With LDA, we obtain for a 2D sheet of antimony telluride an ionisation energy of 5.14 eV.
Calculations on PbSiCSn (#25) (+1% [010] uniaxial strain) with rev-vdW-DF2 yield a cell volume per atom of 22.8 Å³ per atom.
Calculations on In₄P₃As (#38) (-1% [001] uniaxial strain) with GFN1-xTB (tight binding) yield a cell volume per atom of 26.9 Å³ per atom.
As measured, CO2 (alpha-CO2 (cubic), Pa-3) has a highest zone-centre phonon of 2344 cm⁻¹ (film, 65 K, infrared transmission spectroscopy). With PBE, we obtain for alpha-quartz-type carbon dioxide (remark: without LO-TO splitting) a maximum zone-center phonon frequency (no LO-TO splitting) of 1145 cm^-1.